Within r2SCAN, AlGe3C3N in Pm is found to have a volume of 11.7 Å³/atom.
Within PBEsol, Sc4TiN5 in I4/m is found to have a volume of 10.7 Å³/atom.
Within r2SCAN, CaPtZn2 in Pnma is found to have a volume of 19.0 Å³/atom.
Within r2SCAN, KLi3TiO4 in P-1 is found to have a volume of 11.7 Å³/atom.
kappa-Hf9Mo4Co was studied in r2SCAN, where its volume equals 19.5 Å³/atom.
Within r2SCAN+rVV10, AcPtGe3 in I4mm is found to have a volume of 20.8 Å³/atom.
Within r2SCAN, W2As3 in C2/m is found to have a volume of 17.5 Å³/atom.
SrCuZnF7 in P21/c was studied in r2SCAN+U, where its volume equals 12.0 Å³/atom.
Within r2SCAN, Sc5Si2Sb2 in Cmce is found to have a volume of 21.5 Å³/atom.
Within r2SCAN, Ta8CN7 in Fm-3m is found to have a volume of 10.7 Å³/atom.
Within r2SCAN, ZnIn2SnN4 in I-42m is found to have a volume of 14.5 Å³/atom.
Within r2SCAN, Mn2Fe5Al in P4/mmm is found to have a volume of 12.2 Å³/atom.
In experiments on ScIr (Pm-3m), the volume is 16.48 Å³/atom (diffraction). CsCl-type ScIr was studied in r2SCAN, where its volume equals 16.6 Å³/atom.
ordered Mg0.75Cd0.25Se in P-43m was studied in r2SCAN+rVV10, where its volume equals 26.6 Å³/atom.
Within r2SCAN+rVV10, AgSn2Se3 in C2/m is found to have a volume of 24.0 Å³/atom.
Within r2SCAN, TiGeO4 in I41md is found to have a volume of 9.9 Å³/atom.
Within r2SCANh, Tb4O4S3 in Amm2 is found to have a volume of 17.0 Å³/atom.
Ni4Sb3Se5 in R3 was studied in r2SCAN+rVV10, where its volume equals 18.2 Å³/atom.
KNi4P2 in R-3m was studied in r2SCAN, where its volume equals 15.2 Å³/atom.
Within r2SCAN+rVV10, BaPb3Te4 in Cmmm is found to have a volume of 36.5 Å³/atom.
When MnC6H2O4N2·2H2O (P-1) is measured, the volume is 10.04 Å³/atom (293 K, diffraction). Within r2SCAN, MnC6H2O4N2·2H2O in P-1 is found to have a volume of 10.1 Å³/atom.
ordered ZnTe0.25S0.75 in P-43m was studied in HSE06, where its volume equals 22.1 Å³/atom.
Within r2SCAN+rVV10, GeAsS in P-1 is found to have a volume of 24.2 Å³/atom.
Within r2SCAN+rVV10, Cs2BiHgBr6 in Fm-3m is found to have a volume of 37.7 Å³/atom.
Within r2SCAN+rVV10, InSb2S3 in P-3m1 is found to have a volume of 25.3 Å³/atom.
Within r2SCANh, Ag2HgSiTe2Se2 in Fmm2 (no spin) is found to have a volume of 28.7 Å³/atom.
Measurements on Y2Ge2O7 (P43212) find a volume of 13.02 Å³/atom (diffraction). Within HSEsol, tetragonal Y2Ge2O7 is found to have a volume of 12.8 Å³/atom.
Measurements on Gd6FeBi2 (P-62m) find a volume of 28.42 Å³/atom (230 K, diffraction). Gd6FeBi2 in P-62m was studied in r2SCAN, where its volume equals 29.1 Å³/atom.
Within r2SCAN+rVV10, CaHg4 in I4/m is found to have a volume of 23.9 Å³/atom.
Within r2SCAN, ZrCo2Si2 in I4/mmm is found to have a volume of 13.3 Å³/atom.
NbRhSb in F-43m was studied in r2SCAN, where its volume equals 19.8 Å³/atom.
Within r2SCAN, Gd2HgO4 in C2/m is found to have a volume of 15.5 Å³/atom.